Calculated properties

Compound	Space group	System	Theory	Remark	Calculated VBM–CBM gap [eV]	experimental value
LaHgHfAs3 (lanthanum mercury hafnium arsenide)	P2_1/m, #11	-	HSE06	-	0.00	-
TiCo2ZnGe2 (titanium cobalt zinc germanide)	P-3m1, #164	on the lattice of ScCo2ZnGe2	HSE06	-	0.00	-
Hf-Ta-In compound HfTaIn4	P4/mmm, #123	+2% biaxial strain in the (001) plane, other dimensions held	WC+SOC	-	0.00	-
half-Heusler YPtSb	-	-	HSE06	-	0.80	band gap 0.16 eV (high-temperature resistivity)
KNa2BiBr6 (potassium sodium bismuth bromide)	R3, #146	+1.6% biaxial strain in the (0001) plane, other dimensions held	HSE06	-	4.49	-
K2Na2GeO4	C2/m, #12	-	evGW0@r2SCAN	-	2.35	-
Ru-Al compound RuAl5	P-3m1, #164	-	HSE12s	-	0.00	-
Rb3CdH5 (rubidium cadmium hydride)	I4/mcm, #140	+0.8% biaxial strain in the (001) plane	HSE06	-	4.16	-
Zr3TiZn2N2 (zirconium titanium zinc nitride)	Pm, #6	-	r2SCAN	-	0.00	-
BiSbAlS4Br	Cm	-	HSE06+D3(BJ)	-	2.17	-
LiLu2RuO6 (lithium lutetium ruthenium oxide)	P2_1/c, #14	-2.4% uniaxial strain along [010], other dimensions held	HISS	-	3.19	-
NbBSe	R-3m, #166	+0.75% uniaxial strain along [1-100]	HISS+SOC	-	0.00	-
orthorhombic Sb2Se3	Pnma	-3% biaxial strain in the (100) plane, other dimensions held	HSE06+D3	-	1.17	unstrained Sb2Se3 (Pnma): band gap 1.2 eV (300 K)
YRhPtPd	Pmmm	-	WC	-	0.00	-
Mg2AsP7	P1	+2% biaxial strain in the (001) plane, other dimensions held	PBEsol0+SOC	-	1.72	-
Mg2GeO4	I-42m, #121	-	evGW0@r2SCAN	-	6.70	Mg2GeO4 (spinel, Fd-3m): optical gap 5.1 eV (film, spectroscopic ellipsometry)
Al5P4Sb	Imm2	-	HSE06	-	1.21	-
W2VC2Si	Amm2, #38	-	HSE06	-	0.00	-
ordered PtI0.5Br1.5	P1, #1	-3% biaxial strain in the (001) plane, other dimensions held	DD-RSH-CAM	-	2.70	-
Bi3SbS4Br4	P1, #1	+1.2% biaxial strain in the (100) plane	B1WC	-	2.16	-
Ni-Sn compound Ni3Sn	P6_3/mmc, #194	+1.6% biaxial strain in the (0001) plane, other dimensions held	HSE06	-	0.00	unstrained Ni3Sn (P63/mmc): band gap 0 eV (metallic, no gap)
SnSSe	I2_12_12_1, #24	on the lattice of GeSSe	HSE06	-	2.39	SnSSe (alloy, P-3m1): band gap 1.59 eV (nanostructure, diffuse reflectance)
ScBiSe3 (scandium bismuth selenide)	P2_1/m, #11	-	SCAN+rVV10	-	1.07	-
W3V	Cmcm	on the lattice of Nb3V	HISS	-	0.00	-
GePTe3	R-3, #148	+3% biaxial strain in the (0001) plane, other dimensions held	r2SCAN+D3(BJ)	doubtful: it relaxed to a cell whose proportions differ from the given one's by over 8%	0.64	-
ordered InP0.6Sb0.4	I-4m2, #119	-	vdW-DF-C09	-	0.00	-
Na2AgCl3 (sodium silver chloride)	Immm, #71	+1% biaxial strain in the (001) plane	r2SCAN+rVV10	-	3.05	-
Ag-Al compound Ag5Al	P4/mmm, #123	+1.5% uniaxial strain along [100], other dimensions held	PBEsol	-	0.00	-
Mg5ZnS2Te4	P3m1, #156	-1.2% biaxial strain in the (0001) plane	HSE06	-	2.44	-
CdHgSTe	Pm	-	PBEsol	-	0.00	-
Pb2HfZrO6 (lead hafnium zirconium oxide)	R3, #146	-	B3LYP	-	4.37	-
LiTaPtHg	F-43m	-	PBEsol	-	1.08	-